RhTe6Cl3 in R-3c
functional: r²SCAN+D4
minimum splitting between the top two valence bands near the VBM: 0.00 eV
smallest principal effective mass of holes: 0.59 m0
highest hole effective mass in any crystal direction: 0.87 m0
energy separation between the highest and second-highest valence bands at the VBM k-point: 0.00 eV
energy separation between the CBM and the opposite-spin conduction band edge: 0.00 eV
max(⟨me*⟩, ⟨mh*⟩): 1.11 m0

NbSe2I2 in C2/m
functional: HSE06 with spin-orbit coupling
Eg,dir − Eg (HSE06+SOC): 0.10 eV
HSE06 energy gap without minus with spin-orbit interaction: 0.02 eV

TlNbO3 in P4mm
functional: DFT (r2SCAN)
density ρ: 7.12 g cm⁻³
energy relative to competing phases: 38 meV/atom
cohesive energy Ec: 5.68 eV/atom

BaNb2WSe6 in P-6
functional: r²SCAN+rVV10
theoretical direct gap Eg^dir: 1.31 eV

Na2CuAs in Cmcm
functional: r²SCAN with independent particles and HSE06's gap
maximum theoretical power conversion efficiency (PCE) of a solar absorber layer 100 nm thick: 21.6 %

Sn2O3 in Pmn21
functional: LDA, of the electrons alone
n: 2.518
n_max − n_min: 0.349

V2OBr4 in C2/m
functional: r²SCAN+U+rVV10
density ρ: 4.42 g cm⁻³
energy relative to competing phases: 3 meV/atom

CaLaGaO4 in Pnma
functional: HSE06, on the structure from r²SCAN
electronic contribution to the relative permittivity at the HSE06 level: 3.30

Ba5O4(O2) in Cm
functional: DFT (r2SCAN)
largest squared coupling factor of the longitudinal thickness mode: 17.9 %
maximum longitudinal piezoelectric strain coefficient: 41.4 pC/N
maximum longitudinal piezoelectric constant e33: 2.32 C/m2
max. clamped-film piezoelectric constant e31,f: 1.88 C/m2
piezoelectric voltage coefficient g33 along the direction of its maximum: 106.9 mV m/N
largest ratio of the squared effective piezoelectric coefficient e31,f to the absolute permittivity: 10.2 GPa

WTeO6 in R-3
functional: DFT (r2SCAN)
electron DOS mass: 1.31 m0
lightest principal electron mass: 0.62 m0
maximum directional electron effective mass: 0.64 m0
CB to CB+1 separation ΔE at the CBM k-point: 1.34 eV
hole density-of-states effective mass: 7.57 m0
smallest principal effective mass of holes: 2.38 m0

Sc2PbC MAX phase
functional: DFT (r2SCAN)
r2SCAN logarithmically averaged phonon energy ħω_log: 17.2 meV
λ⟨ω²⟩: 341 meV²

HgIn2Se4 in I-42m
functional: DFT (r2SCAN)
formation energy per atom: -0.60 eV/atom

ZrCuBe in P6_3/mmc
functional: DFT (r2SCAN)
formation energy per atom: -0.13 eV/atom

NaB2PO6 in P4_3
functional: DFT (r2SCAN)
total magnetic moment per atom: 0.00 μ_B/atom

Hg3O2(NO3)2 in R-3m
functional: r²SCAN+rVV10
volume per atom: 13.2 Å³/atom
lab value: Hg3O2(NO3)2 (Pbca): volume 14.07 Å³/atom (diffraction)

SrCu3Zn2 in P6/mmm
functional: DFT (r2SCAN)
volume per atom: 16.6 Å³/atom

K3AuGe4 in Pmmn, temperature: 300
functional: Boltzmann equation in PET-MAD, on a structure that the potential relaxed and DFT didn't
fractional contribution of the wave-like channel to κph at T = 300 K from the BTE using a machine-learning potential (MLP): 13 %
proportion of heat-carrying phonon scattering due to 4-phonon interactions at 300 K (Peierls-Boltzmann equation, machine-learning force field): 17 %
thermal-conductivity-weighted median phonon mean free path at 300 K from the BTE with a machine-learning interatomic potential: 13.9 nm

Li2PbSn2 in P4/mmm
functional: r²SCAN, from the optical spectrum
free-carrier plasma energy: 8.23 eV

Zr3B4C in R-3m
functional: DFT (r2SCAN)
density ρ: 6.21 g cm⁻³
energy relative to competing phases: 29 meV/atom
cohesive energy Ec: 7.20 eV/atom
DOS at EF: 0.10 per eV per atom

SrBe2As2 in P-3m1
functional: r²SCAN, of the electrons alone, at long wavelengths
n_max − n_min: 0.120
n: 3.018

Cs2UO4 in I4/mmm
functional: DFT (r2SCAN)
density ρ: 6.50 g cm⁻³
energy relative to competing phases: -107 meV/atom
cohesive energy Ec: 5.44 eV/atom
lab value: density 6.57 g/cm³ (ceramic, 298 K, theoretical density from X-ray lattice parameters, hot-pressed sample, powder XRD)

Ag2ZrCl6 in P-31m
functional: DFT (r2SCAN)
volume per atom: 24.4 Å³/atom

AcPaPt2P2 in P-3m1
functional: DFT (r2SCAN)
density ρ: 11.98 g cm⁻³
energy relative to competing phases: -18 meV/atom
cohesive energy Ec: 6.05 eV/atom
DOS at EF: 0.41 per eV per atom

Cd3Se2Br2 in Pmc2_1
functional: r²SCAN+D4
minimum splitting between the top two valence bands near the VBM: 0.05 eV
smallest principal effective mass of holes: 0.34 m0
energy separation between the highest and second-highest valence bands at the VBM k-point: 0.13 eV
hole effective mass averaged in the layer plane: 0.55 m0